Simulation summary

Crystal & Symmetry & System & Method & Calculated smallest direct gap [eV] & expt. \\
\hline
GeSi5C6 & P3m1 & - & HSE06@PBE & 4.154 & - \\
In3Al3P4As2 & Cm & +0.8% biaxial strain in the (010) plane & GGA-PBEsol & 1.214 & - \\
VOF3 & Pnc2 & - & SCAN & 2.431 & - \\
h-BN & - & -1.2% biaxial strain in the (0001) plane & GW (G₀W₀@PBEsol) & 5.249 & BN (hexagonal (h-BN), P63/mmc): smallest direct gap 6.45 eV (film, doped, 300 K, photocurrent excitation spectroscopy) \\
BiSb3Se6 & - & atomically thin sheet & HSE06@PBE & 1.301 & - \\
Y2ScInN4 & I-4m2 & +4.5% biaxial strain in the (001) plane, other dimensions held & HSE & 1.882 & - \\
WMoO6 & P21 & -1% biaxial strain in the (001) plane & PBE0@PBE & 3.588 & - \\
ZrSi2N4 & Pm & -3.6% uniaxial strain along [010] & PBE0@PBE & 3.905 & - \\
GeSi3O8 & P2/m & -2.4% uniaxial strain along [100] & GGA-PBEsol & 3.983 & - \\
HfTiZr2O8 & I-42m & - & HSE03 & 4.992 & - \\
MgZnO2 & Cm & - & GGA-PBE & 1.722 & MgZnO2 (alloy, P63mc): band gap 4.5 eV (film) \\
SnSiO4 & P-3m1 & - & HSE06@PBE & 3.690 & - \\
SiCO4 & Cmmm & at 20 GPa & GW (G₀W₀@PBE) & 3.752 & - \\
Sr3Hf2PbO9 & P-3m1 & - & PBE0@PBE & 5.852 & - \\
CdBeSeTe & P3m1 & - & r²SCAN & 0.762 & - \\
ZrSiC2 & P63mc & +1% biaxial strain in the (0001) plane & HSE & 1.620 & - \\